Simulation summary

## lithium tetrafluoroborate (P21/m)
r²SCAN results
atomic volume: 11 Å3/atom
measured: LiBF4 (P3121): volume 12.67 Å³/atom (200 K, diffraction)

## FeMoTi2 (Fm-3m)
r²SCAN results
ΔE_f: -0.1 eV/atom

## Mo6NaS8 (P-1)
r²SCAN results
rms group velocity of electrons at the Fermi energy: 1.82 10⁵ m/s
plasma frequency anisotropy ω_p,max/ω_p,min: 1.90

## MgIn2Se4 (R-3m)
r2SCAN+rVV10 results
calculated density: 4.98 g/cc
energy relative to competing phases: -11 meV/atom
atomization energy per atom: 3.47 eV/atom

## MgSi2B12 (Pnma)
r2SCAN+rVV10 results
calculated band gap: 2.1 eV

## NiAcGe3 (I4mm)
r²SCAN results
calculated density: 8.48 g/cc
energy relative to competing phases: -10 meV/atom
atomization energy per atom: 4.55 eV/atom
electronic DOS g(E_F): 0.22 per eV per atom

## AgNa2RbO2 (Pnnm)
r²SCAN results
magnetization M: 0.0 Bohr magnetons per atom

## AlZr2B2 (P-6m2)
r²SCAN results
ΔE_f: -0.8 eV/atom

## CsSbO5H4 (P-1)
HSE06 results
calculated minimum direct energy gap: 5.49 eV
calculated energy gap including spin-orbit interaction: 5.44 eV
calculated density: 3.95 g/cc
energy relative to competing phases: -30 meV/atom

## Al3Ga2Pd (I4cm)
r²SCAN results
ΔE_f: -0.3 eV/atom

## uranyl metavanadate (Pnma)
r2SCAN+rVV10 results
ε_s: 12

## Ca5AsCl7 (R-3m)
HSE06 results
calculated minimum direct energy gap: 3.49 eV